SrZn2N2 (P-3m1): calculated and measured properties

### Band gap
| source | value | notes |
|---|---|---|
| PBE+D3 | 0.52 eV | calculated |
| PBEsol | 0.57 eV | calculated |
| r²SCAN+D4 | 0.94 eV | calculated |
| HSE06 | 1.65 eV | calculated |
| r²SCAN+D3(BJ) | 0.94 eV | calculated |
| revPBE | 0.58 eV | calculated |
| r2SCAN | 0.94 eV | calculated |
| PBEsol+SOC | 0.51 eV | calculated |
| TASK | 1.51 eV | calculated |
| LDA | 0.53 eV | calculated |
| GW (G0W0@PBE) | 0.73 eV | calculated |
| HSEsol | 1.76 eV | calculated |
| PBE | 0.48 eV | calculated |
| r²SCAN+rVV10 | 0.96 eV | calculated |
| experiment | 1.6 eV | powder |